BeNi in Pm-3m
functional: WC
density of states within about 0.2 eV of the Fermi level: 0.475 states/eV per atom
mean Fermi velocity: 4.540 10⁵ m/s

ScInN2 in R3m, under uniaxial strain of +2.25% in the [11-20] direction, other dimensions fixed
functional: DFT-PBE
energy relative to the unstrained cell: 4.846 meV/atom
uniaxial stress, positive in tension: 4.640 GPa

AlB2-type magnesium diboride, under uniaxial strain of -1.5% in the [11-20] direction, other dimensions fixed
functional: RPBE
density of states within about 0.2 eV of the Fermi level: 0.234 states/eV per atom
mean Fermi velocity: 8.323 10⁵ m/s
energy relative to the unstrained cell: 2.927 meV/atom
uniaxial stress, positive in tension: -6.603 GPa

α-GeTe in R3m, at 1 GPa
functional: DFT-PBEsol
bulk modulus: 50 GPa
experimental value: GeTe (R3m) at ambient pressure: bulk modulus 49.9 GPa

TaHfWC3 in I4mm
functional: DFT-PBEsol
remark: without LO-TO splitting
highest zone-center phonon frequency: 678 cm-1

hexagonal niobium diboride, P = 8 GPa
functional: DFT-PBEsol
change in volume: -2.488 %

rock salt lithium chloride
functional: DFT-PBE
mean electron effective mass: 0.47 m_e

VTaNb2C4 in I-4m2
functional: DFT-PBEsol
calculated band gap: 0.00 eV

BPSe4 in I-4
functional: HSE06@PBE
calculated band gap: 1.74 eV

Mo (molybdenum), (001)-plane biaxial strain: +0.8%
functional: PW91
density of states within about 0.2 eV of the Fermi level: 0.650 states/eV per atom
mean Fermi velocity: 7.631 10⁵ m/s
Drude plasma energy (mean over directions): 8.456 eV
Drude plasma energy (in the basal plane): 8.442 eV
Drude plasma energy (along c): 8.484 eV
resistivity times mean free path, ρλ (mean over directions): 6.122 10⁻¹⁶ Ω m²
experimental value: Mo (Im-3m): product of resistivity and mean free path 7.7 10⁻¹⁶ Ω m² (film, 295 K, by Fuchs' model, Fuchs-Sondheimer fit of resistivity against thickness); unstrained Mo (Im-3m): plasma energy 7.5 eV, plasma energy 7.46 eV (Drude fit by eye to infrared optical constants), plasma energy 5.78 eV (from infrared Drude fit, optical)

RbKF2 in P4/mmm
functional: DFT-PBE
mean electron effective mass: 0.52 m_e

Ti2PtAl in I4/mmm
functional: DFT-PBEsol
calculated band gap: 0.00 eV

Nb3Sb in Pm-3n, -3.6% uniaxial strain along [001], other dimensions held
functional: DFT-r2SCAN
energy relative to the unstrained cell: 26.66 meV/atom
uniaxial stress, positive in tension: -13.50 GPa

CdTe (cadmium telluride)
functional: DFT-PBEsol
volume: 33.9 Å³/atom
experimental value: volume 34.01 Å³/atom (diffraction)

HfSiC2 in P-4m2, (001)-plane biaxial strain: +1%
functional: DFT-PBEsol
elastic Debye temperature: 343.4 K

InGaN2 in P-4m2, uniaxial [001] strain of +1.2%
functional: DFT-PBEsol
elastic constant C33: 226.2 GPa
elastic constant C44: 103.8 GPa
energy relative to the unstrained cell: 0.648 meV/atom
Poisson's ratio (Hill average): 0.298
longitudinal speed of sound in a polycrystal: 6.200 km/s
transverse speed of sound in a polycrystal: 3.327 km/s